Simulation summary

compound & symmetry & system & method & remark & result & experimental value \\
\hline
ZnCd$_2$S$_2$Se (100) & I$\bar{4}$m2, No. 119 & t$_{film}$ = 8.1 Å & HSE06@PBE & - & calculated smallest valence-to-conduction band gap at the same k-point 2.394 eV & - \\
Mg3ZnCd2O6 & Pm & - & PBE0 & doubtful: it includes the strain energy of another functional's geometry & mixing energy relative to MgZnO$_2$ and MgCdO$_2$ in the Pm structure 1.16 meV per atom & - \\
Al2Cu & Immm & (001) surface, 8.3 Å film & r²SCAN+D3(BJ) & - & N(E) within ~0.2 eV of E$_F$ 0.259 states/eV per atom & - \\
Hf3Zr2N5 & Immm & (010) surface, 4.5 Å film & r2SCAN meta-GGA & - & workfunction 2.72 eV & - \\
Sn$_2$ZnPt (10$\bar{1}$0) & P$\bar{3}$m1, No. 164 & t$_{film}$ = 7.6 Å & GGA-PBEsol & doubtful: it includes the strain energy of another functional's geometry & E$_{surf}$ 0.83 J m-2 & - \\
Sn2Ge6S3Se5 & Pm & sheet, 1 layer & HSE06@PBE & - & calculated band gap 1.52 eV & - \\
ordered Sr$_{0.25}$Ca$_{0.75}$Pb$_3$ & Im$\bar{3}$m, No. 229 & neutral N interstitial defect (N$_{\mathrm{i}}$), 32-atom cell, chemical potentials of the pure elements & TPSS & doubtful: it includes the strain energy of another functional's geometry & ΔE$_f$ 3.11 eV & - \\
ordered Mo$_{0.5}$W$_{0.5}$S$_2$ & P$\bar{6}$m2, No. 187 & neutral O interstitial defect (O$_{\mathrm{i}}$), 24 atoms/cell & r²SCAN+D3(BJ) & - & calculated largest gap near E$_F$ 0.804 eV; calculated energy gap between occupied and unoccupied states 0.804 eV & undoped Mo0.5W0.5S2 (alloy, P63/mmc): band gap 1.4 eV (photoluminescence at ambient conditions) \\
AuNaTe (11$\bar{2}$0) & P6$_3$/mmc, No. 194 & t$_{film}$ = 7.1 Å & PET-OMat-S (machine-learned potential) & - & E$_{surf}$ 0.15 J m-2 & - \\
tetragonal rutile tin(IV) oxide & - & Si on the Sn site (Si$_{\mathrm{Sn}}$), sublattice concentration 1/8 & GGA-PBE & doubtful & substitution energy E$_{sub}$ -1.87 eV & - \\
Ta2O5 & Cmmm & (010) surface, 6.5 Å film & PW91 & - & conduction band minimum below the vacuum level 3.69 eV & Ta2O5 (phase not stated): electron affinity 3.3 eV \\
ordered InAs$_{0.5}$Sb$_{0.5}$ & P$\bar{4}$m2, No. 115 & - & WC & - & calculated energy gap between occupied and unoccupied states 0.000 eV & - \\
InGa2P3 & Cmc21 & (110) surface, 7.8 Å film & HSE06@PBE & - & calculated band gap 2.45 eV & - \\
ordered Hf$_{0.5}$Ti$_{0.5}$O$_2$ (100) & C2/m, No. 12 & t$_{film}$ = 5.0 Å & GGA-PBEsol & - & calculated smallest valence-to-conduction band gap at the same k-point 2.453 eV & - \\
InNbC2 & P63mc & P substituting for C (next to 3 In and 1 Nb), 1 in 16 & BLYP & - & calculated largest gap near E$_F$ 0.369 eV; calculated energy gap between occupied and unoccupied states 0.000 eV & - \\
CaGe & - & (001) film, about 8 Å thick, with La for the outermost Ca & DFT-LDA & - & N(E) within ~0.2 eV of E$_F$ 0.449 states/eV per atom & - \\